Computed values

Q: What does r²SCAN give for CaNdNi2 [#160]?
A: The surface energy weighted by Wulff facet area fractions is 0.74 J/m^2, the fractional area of the dominant set of symmetry-equivalent faces on the Wulff polyhedron is 47 %, the flatness of the Wulff construction is 2.34, the elongation of the equilibrium crystal habit is 1, the ECS sphericity is 0.83 and the formation energy of a 5 nm nanoparticle is -0.025 eV/atom.

Task: estimate the r2SCAN+rVV10 result for SrZr2TeS3 [I4/mmm].
Answer: V/N 24.7 Å^3/atom

Task: estimate the PBE result for CsRh2As2 [I4/mmm].
Answer: net spin moment 0.00 Bohr magnetons per atom

Task: estimate the r2SCAN result for cadmium-doped GaAs with a dopant concentration of 10^17 cm⁻³, grown at 700 °C and anion share 0.4.
Answer: log10 of the hole concentration in cm⁻³ 16.97, acceptor binding energy 0.0278 eV and supersaturation of the dopant -0.737 eV

Task: estimate the r²SCAN result for VCr [#221].
Answer: V/N 12.8 Å^3/atom

Q: What does PBE give for La2AgAu [#225]?
A: The formation energy is -0.53 eV/atom.

Q: What does r2SCAN+rVV10 give for yttrium oxide hydroxide [#62]?
A: The formation energy is -2.88 eV/atom.

Q: What does r²SCAN give for PrMg2 [#129]?
A: The V/N is 27.2 Å^3/atom.
Experimentally, PrMg2 (Fd-3m) has a volume of 27.33 Å³/atom (diffraction).